First-principles data

compound, space group, method, equilibrium volume at room temperature (r2SCAN + phonons) [Å³ per atom], lab value
CaRh2O4 (calcium rhodium oxide), Pnma, "r2SCAN, at 300 K with vibrations", 10.94, volume 10.48 Å³/atom (diffraction)
MgTi4N5 (magnesium titanium nitride), Immm, "r2SCAN, at 300 K with vibrations", 9.63, -
Hf8C5, R-3m, "r2SCAN, at 300 K with vibrations", 15.34, -
A15 trimolybdenum silicide, -, "r2SCAN, at 300 K with vibrations", 14.66, volume 14.64 Å³/atom (diffraction)
pilsenite (Bi4Te3), -, "r2SCAN+rVV10, at 300 K with vibrations", 35.07, volume 34.22 Å³/atom (diffraction)
Ti4MoC5, R-3m, "r2SCAN, at 300 K with vibrations", 10.26, -
ZrO2, Pca21, "r2SCAN, at 300 K with vibrations", 11.51, volume 11.28 Å³/atom (diffraction)
Cr4SiSe8, F-43m, "r2SCAN, at 300 K with vibrations", 21.96, -
ZnSnAsP, I212121, "r2SCAN, at 300 K with vibrations", 24.07, -
BiCdO3 (bismuth cadmium oxide), R3, "r2SCAN, at 300 K with vibrations", 14.57, -
intermetallic Y4Ni3Zn, Pmm2, "r2SCAN, at 300 K with vibrations", 21.05, -
cubic boron nitride, -, "r2SCAN, at 300 K with vibrations", 5.95, volume 5.91 Å³/atom (diffraction)
MnP-type palladium monosilicide, -, "r2SCAN, at 300 K with vibrations", 14.93, volume 14.51 Å³/atom (diffraction)
Hf3Nb2Ga3, P63/mcm, "r2SCAN, at 300 K with vibrations", 18.50, volume 18.30 Å³/atom (diffraction)
Nd3PS3, R3c, "r2SCAN, at 300 K with vibrations", 23.34, -
Mg5Pd6Ag4Si16, F-43m, "r2SCAN, at 300 K with vibrations", 16.75, -
Sc3Te4, I4/mmm, "r2SCAN, at 300 K with vibrations", 28.73, -
CaMn2As2 (calcium manganese arsenide), P-3m1, "r2SCAN, at 300 K with vibrations", 21.82, -
SrLaGa3O7 (strontium lanthanum gallium oxide), Cmm2, "r2SCAN, at 300 K with vibrations", 14.57, -
intermetallic Cu2Al3, P-3m1, "r2SCAN, at 300 K with vibrations", 14.77, -
X2-Sc2SiO5, C2/c, "r2SCAN, at 300 K with vibrations", 11.83, -
Rh3CdB (rhodium cadmium boride), Pm-3m, "r2SCAN, at 300 K with vibrations", 14.01, -
Sc3Al5O12 (scandium aluminum oxide), Ia-3d, "r2SCAN, at 300 K with vibrations", 10.06, -
HfTa3C4 (hafnium tantalum carbide), Pm-3m, "r2SCAN, at 300 K with vibrations", 11.49, -
Cu2SiSe2S, Cmc21, "r2SCAN, at 300 K with vibrations", 19.73, -
SbTe, P-3m1, "r2SCAN+rVV10, at 300 K with vibrations", 32.86, -
GaSiP, Imm2, "r2SCAN+rVV10, at 300 K with vibrations", 20.19, -
intermetallic Ti3Nb3Sn2, R32, "r2SCAN, at 300 K with vibrations", 18.43, -
antiperovskite Y3AlC, -, "r2SCAN, at 300 K with vibrations", 23.54, -
orthorhombic dicalcium silicide, -, "r2SCAN, at 300 K with vibrations", 27.95, -
ScNi2Al, Fm-3m, "r2SCAN, at 300 K with vibrations", 13.72, -
intermetallic Gd3Pd4, R-3, "r2SCAN, at 300 K with vibrations", 21.30, -